Simulation summary

DFT (PBE) run on Sn2SSe, isolated sheet, uniaxially strained by +2.4% along a shortest lattice vector, transverse dimensions unchanged finished: calculated VBM–CBM gap = 0.88 eV
rigid-ion Morse (force field) run on TiLi8O6 (space group #185) finished: V/N = 9.8 Å³/atom
DFT (PBEsol) run on TaSiC2 (space group #156) finished: theoretical density = 7.998 g/cm^3, mean nearest-neighbour distance = 1.963 Å, unit cell dimension a = 3.197 Å, unit-cell parameter c = 10.93 Å, average Ta-site bond length (4 nearest neighbors) = 2.061 Å
MACE-MPA-0 (machine-learned potential) run on AlMn2C2 (space group #65) (remark: doubtful: it relaxed to a cell whose proportions differ from the given one's by over 8%) finished: lowest optical phonon frequency at Γ (imaginary shown as negative) = -273.9 cm-1
HSE06+D3(BJ) run on BiSbS2I2 (space group #31), ε_[100] = +0.5%, uniaxial finished: calculated lowest direct bandgap = 2.351 eV
DFT (PBEsol) run on AlIn2N2As (space group #156) finished: V/N = 16.8 Å³/atom
PET-OMAD-S+D3(BJ) (machine-learned potential) run on YSc2Ga2N5 (space group Imm2) finished: V/N = 11.0 Å³/atom
DFT (PBEsol) run on Mg2SnSiN4 (space group I-4), -1.5% biaxial strain in the (100) plane (remark: doubtful) finished: directionally averaged hole effective mass (harmonic mean) = 1.013 m_e
PBE+D3(BJ) run on 2H ε-GaSe finished: calculated lowest direct bandgap = 0.785 eV [experimental value: smallest direct gap 2.02 eV (2H epsilon layered hexagonal, 300 K, optical absorption)]
PBE+D3(BJ) run on γ-In2S3 (space group P-3m1), +2% biaxial strain in the (0001) plane (remark: doubtful) finished: average ε_∞ = 8.170, orientationally averaged refractive index in the long-wavelength limit = 2.858 [experimental value: In2S3 (γ, P-3m1): refractive index 2.84 (300 K, Sb-doped); unstrained In2S3 (I41/amd): electronic permittivity 6.5]
DFT (PBEsol) run on B3N2P (space group #8) (remark: doubtful) finished: directionally averaged hole effective mass (harmonic mean) = 0.555 m_e
DFT (r2SCAN) run on Sn2Co3Mn3 (space group #38), biaxially strained by -1% in the (001) plane (remark: doubtful) finished: energy difference ΔE with respect to the unstrained lattice = 1.734 meV atom⁻¹, average in-plane stress (tensile positive) = -1.961 GPa
DFT (PBEsol) run on rock-salt MgSe finished: static dielectric constant = 17.2
MS2 run on YAl2 (space group Fd-3m) finished: N(E) within ~0.2 eV of E_F = 0.530 states/eV per atom
SevenNet-0 (machine-learned potential) run on MoHfN2 (space group #187) finished: stiffness matrix element C44 = 80.19 GPa, ν_H = 0.369, aggregate compressional wave velocity V_P = 5.633 km/s, polycrystalline shear wave velocity = 2.569 km/s, θ_D from the mean sound velocity = 392.7 K
DFT (PBEsol) run on MgGeN2 (space group P3m1), -1.5% uniaxial strain along [0001] finished: energy difference ΔE with respect to the unstrained lattice = 2.211 meV atom⁻¹, σ (uniaxial, tension positive) = -3.763 GPa
r2SCAN+rVV10 run on Fe2Co3Ni3 (space group P-4m2) finished: net magnetic moment μ = 1.60 μB per atom
EAM (force field) run on AlTi (space group #187) finished: V/N = 17.6 Å³/atom
DFT (LDA) run on Ge2Si (space group #44) finished: lowest optical phonon frequency at Γ (imaginary shown as negative) = 89.60 cm-1
rev-vdW-DF2 run on PtWP2F2 (space group #156), P = 1.5 GPa (remark: doubtful) finished: N(E) within ~0.2 eV of E_F = 0.327 states/eV per atom
DFT (r2SCAN) run on MoVN2 (space group #164), ε_[0001] = +1%, uniaxial finished: V/N = 9.4 Å³/atom
DFT (PBEsol) run on W4HfC5 (space group #166) (remark: doubtful) finished: N(E) within ~0.2 eV of E_F = 0.419 states/eV per atom
r2SCAN+D4 run on InBi3Se3Te3 (space group #160) finished: calculated lowest direct bandgap = 0.634 eV
PBE+SOC run on cubic GeTe (space group Fm-3m) finished: V/N = 27.6 Å³/atom [experimental value: volume 26.81 Å³/atom (diffraction)]